DFT results

PBEsol predicts that IrCu (P4/mmm) has a Debye temperature (elastic) of 318.1 K.

PBEsol predicts that tetragonal MoRuNiAl (P4mm, no. 99) has a Debye temperature (elastic) of 493.1 K.

PBEsol predicts that trigonal HfMoCN (P3m1, no. 156) has a Debye temperature (elastic) of 589.9 K.

PBEsol gives wurtzite ZnS (at 10 GPa) a Debye temperature (elastic) of 334.7 K. In experiments on ZnS (phase not stated) at ambient pressure, the Debye temperature is 309 K (from elastic constants).

PET-OMAD-S (machine-learned potential) predicts that cubic MgPb3S4 (Pm-3m, no. 221) has a Debye temperature (elastic) of 244.9 K.

PBEsol gives Li8S3O (Pm-3m) a Debye temperature (elastic) of 579.0 K.

PBEsol gives Ca2PCl (R-3m) a Debye temperature (elastic) of 352.0 K.

PBEsol predicts that HfTaCN (P4/mmm) has a Debye temperature (elastic) of 553.7 K.

PBEsol predicts that KYS2 (R-3m) has a Debye temperature (elastic) of 346.3 K.

PBEsol gives hexagonal close-packed Os (at 3 GPa) a Debye temperature (elastic) of 489.3 K. When Os (P63/mmc) at ambient pressure is measured, the Debye temperature is 500 K (compiled low-temperature limit).

PBEsol gives BeZnS2 (P3m1) a Debye temperature (elastic) of 465.8 K.

PBEsol gives alpha-Sc (at 2 GPa) a Debye temperature (elastic) of 389.8 K. In experiments on Sc (P63/mmc) at ambient pressure, the Debye temperature is 360 K (low-temperature value).

r2SCAN predicts that tetragonal HfTaC2 (P4/mmm, no. 123) (1 + 1 superlattice) has a Debye temperature (elastic) of 586.3 K.

AM05 gives cubic ScRu (Pm-3m, no. 221) (on the lattice of TiRu) a Debye temperature (elastic) of 441.9 K.

PBEsol predicts that tetragonal RuAl2 (I4/mmm, no. 139) has a Debye temperature (elastic) of 625.3 K. In the lab, RuAl2 (orthorhombic TiSi2 type, Fddd) shows a Debye temperature of 520 K (ceramic, from elastic constants, ultrasonic pulse echo).

PBEsol predicts that orthorhombic TiRu2 (Cmmm, no. 65) has a Debye temperature (elastic) of 382.6 K.

PBEsol predicts that D022 TiAl3 (at 1.5 GPa) has a Debye temperature (elastic) of 690.6 K. In experiments on TiAl3 (I4/mmm) at ambient pressure, the Debye temperature is 681 K (single crystal, 295 K, from elastic constants, ultrasonic velocities).

r2SCAN gives hexagonal Ti (P6/mmm, no. 191) a Debye temperature (elastic) of 499.3 K. Experimentally, Ti (hcp, P63/mmc) has a Debye temperature of 420 K (determined near 4 K).

PBE gives trigonal HfSiC2 (P3m1, no. 156) a Debye temperature (elastic) of 421.8 K.

PET-OMAD-S (machine-learned potential) gives hexagonal YLuCo6B4 (P6/mmm, no. 191) a Debye temperature (elastic) of 543.9 K.

LDA predicts that hcp Ru (P63/mmc) has a Debye temperature (elastic) of 581.5 K. As measured, it has a Debye temperature of 555 K (compiled low-temperature limit).

PBE predicts that orthorhombic CaCl2 (Pnnm, no. 58) has a Debye temperature (elastic) of 257.9 K.

PET-OMAD-S (machine-learned potential) gives Hf (Fm-3m) a Debye temperature (elastic) of 178.2 K. As measured, Hf (P63/mmc) has a Debye temperature of 252 K (99.96% purity).

PET-OMAD-S (machine-learned potential) gives tetragonal ZnInGaSe4 (I-4, no. 82) a Debye temperature (elastic) of 226.8 K.

PBE gives tetragonal RuCoAl2 (P4/mmm, no. 123) a Debye temperature (elastic) of 558.4 K.

PET-OMAD-S (machine-learned potential) gives Sc3AlN4 (Imm2) a Debye temperature (elastic) of 657.5 K.

PBEsol predicts that alpha-CsHF2 (I4/mcm, no. 140) has a Debye temperature (elastic) of 184.9 K.

PBEsol predicts that GaAlSb2 (R3m) has a Debye temperature (elastic) of 266.9 K.

PBEsol predicts that AlRu (P63/mmc) (on the lattice of AlCu) has a Debye temperature (elastic) of 538.8 K.

PBEsol predicts that lonsdaleite Si has a Debye temperature (elastic) of 617.8 K. In the lab, Si (3-layer polytype, Fd-3m) shows a Debye temperature of 625 K (calorimetric, fitted where Cm = half of 3R).

PBEsol predicts that orthorhombic ordered Ge0.5Si0.5O2 (Cmmm, no. 65) has a Debye temperature (elastic) of 908.3 K.

PBEsol gives NbSiC2 (P-4m2) a Debye temperature (elastic) of 460.8 K.